DFT results

Compound	Space group	Case	experiment	Functional	Result
GeSi2	P-3m1	-	-	PBE	cell parameter a 3.937 Å; c 9.633 Å; mass density 3.308 g/cc; average nearest-neighbor distance 2.384 Å
tetragonal Ta₄VC₅	#139	-	-	PBE	cell parameter a 3.138 Å; c 22.10 Å; mass density 12.74 g/cc; average nearest-neighbor distance 2.170 Å; minimum first-shell coordination distance d_min of V 2.146 Å; maximum distance from V to its first-shell neighbors 2.219 Å
BaSrNb2O6	Fm-3m	-	-	PBEsol	cell parameter a 8.100 Å; mass density 6.334 g/cc; average nearest-neighbor distance 2.193 Å
orthorhombic V₃GeN	#63	-	-	r²SCAN	cell parameter a 3.025 Å; b-axis length 10.04 Å; c 7.725 Å; mass density 6.782 g/cc; average nearest-neighbor distance 2.099 Å; minimum first-shell coordination distance d_min of Ge 2.552 Å
orthorhombic GaB₂N₃	#63	-	-	r2SCAN+rVV10	cell parameter a 2.670 Å; b-axis length 14.53 Å; c 6.059 Å; mass density 3.769 g/cc; average nearest-neighbor distance 1.504 Å
BaGdAuSe3	Cmcm	-	a = 4.212, b = 14.036, c = 10.657 Å (diffraction, on the paper's own axes)	PBE+U	cell parameter a 4.276 Å; b-axis length 14.30 Å; c 10.85 Å
KAuFeF5	Imma	-	-	PBE+U	cell parameter a 5.941 Å; b-axis length 7.635 Å; c 12.36 Å
hexagonal InAlO₃	#194	external pressure of 1.5 GPa	-	PBEsol	cell parameter a 3.248 Å; c 11.88 Å; mass density 5.810 g/cc; average nearest-neighbor distance 1.935 Å; minimum first-shell coordination distance d_min of Al 1.875 Å; maximum distance from Al to its first-shell neighbors 1.879 Å
monoclinic Ba₂SrTi₃O₉	#8	ε_biax = -1% in the (001) plane	-	r²SCAN	cell parameter a 9.681 Å; b-axis length 5.571 Å; c 6.916 Å; mass density 5.787 g/cc; average nearest-neighbor distance 2.078 Å; minimum first-shell coordination distance d_min of Sr 2.719 Å
TaWS4	P-6m2	-	-	rev-vdW-DF2	cell parameter a 3.245 Å; c 12.27 Å; mass density 7.315 g/cc; average nearest-neighbor distance 2.445 Å
orthorhombic Y₄Al₄Ge₃Si	#38	ε_biax = +1% in the (001) plane	-	PBEsol	cell parameter a 11.54 Å; b-axis length 4.056 Å; c 10.22 Å; mass density 4.925 g/cc; average nearest-neighbor distance 2.766 Å; minimum first-shell coordination distance d_min of Ge 2.707 Å
tetragonal ordered Cd₀.₈Hg₀.₂Te	#82	-	-	PBEsol	cell parameter a 10.27 Å; c 6.492 Å; mass density 6.252 g/cc; average nearest-neighbor distance 2.810 Å
rhombohedral Sc₂InAlN₄	#160	-	-	PBEsol	cell parameter a 3.133 Å; c 30.58 Å; mass density 5.515 g/cc; average nearest-neighbor distance 2.186 Å; minimum first-shell coordination distance d_min of Sc 2.206 Å; maximum distance from Sc to its first-shell neighbors 2.232 Å
orthorhombic tungsten(VI) oxide	#63	+3.6% [001] uniaxial strain	unstrained WO3 (P21/c): density = 7.16 g/cm³	r²SCAN	cell parameter a 5.417 Å; b-axis length 5.444 Å; c 7.750 Å; mass density 6.739 g/cc; average nearest-neighbor distance 1.835 Å; minimum first-shell coordination distance d_min of W 1.797 Å
rhombohedral NaAsNF	#160	-	-	PBE+D3(BJ)	cell parameter a 3.125 Å; c 18.28 Å; mass density 4.219 g/cc; average nearest-neighbor distance 2.109 Å
monoclinic Sc₂GaAlO₆	#8	-	-	r²SCAN	cell parameter a 11.81 Å; b-axis length 3.060 Å; c 6.377 Å; mass density 4.254 g/cc; average nearest-neighbor distance 1.924 Å; β angle of the conventional unit cell 106.9 degrees
rhombohedral Sr₃MgPtO₆	#167	-0.8% [11̄00] uniaxial strain	unstrained Sr3MgPtO6 (K4CdCl6 type, R-3c): a = 9.648, c = 11.117 Å (powder, X-ray Rietveld refinement)	PBE	cell parameter a 9.678 Å; c 11.25 Å; mass density 6.281 g/cc; average nearest-neighbor distance 2.180 Å; minimum first-shell coordination distance d_min of Sr 2.479 Å; maximum distance from Sr to its first-shell neighbors 2.756 Å
Sn4S5Se3	P3m1	-	-	PBE+D3(BJ)	cell parameter a 3.725 Å; c 23.60 Å; mass density 5.106 g/cc; average nearest-neighbor distance 2.631 Å; minimum first-shell coordination distance d_min of Sn 2.595 Å; maximum distance from Sn to its first-shell neighbors 2.698 Å
trigonal Ta₅VC₆	#164	-	-	PBE	cell parameter a 3.141 Å; c 15.29 Å; mass density 13.06 g/cc; average nearest-neighbor distance 2.209 Å; minimum first-shell coordination distance d_min of C 2.156 Å; maximum distance from C to its first-shell neighbors 2.240 Å
rhombohedral CrNi₃	#166	-	-	PBE	cell parameter a 2.490 Å; c 24.60 Å; mass density 8.601 g/cc; average nearest-neighbor distance 2.490 Å; minimum first-shell coordination distance d_min of Ni 2.490 Å; maximum distance from Ni to its first-shell neighbors 2.515 Å
rhombohedral Ni₃Fe	#166	ε_biax = +3% in the (0001) plane	-	PBEsol	cell parameter a 2.532 Å; c 23.79 Å; mass density 8.749 g/cc; average nearest-neighbor distance 2.462 Å; minimum first-shell coordination distance d_min of Fe 2.461 Å; maximum distance from Fe to its first-shell neighbors 2.532 Å
hexagonal carbon dioxide	#180	external pressure of 6 GPa	CO2 (solid, Pa-3) at ambient pressure: density = 1.53 g/cm³	r²SCAN	cell parameter a 4.209 Å; c 4.603 Å; mass density 3.104 g/cc; average nearest-neighbor distance 1.376 Å; minimum first-shell coordination distance d_min of C 1.376 Å; maximum distance from C to its first-shell neighbors 1.376 Å
Ni3GaSn	R-3m	-	-	PBE	cell parameter a 5.171 Å; c 18.65 Å
trigonal LaBiAl₂O₆	#164	-	-	r²SCAN	cell parameter a 3.620 Å; c 11.61 Å; mass density 6.274 g/cc; average nearest-neighbor distance 1.961 Å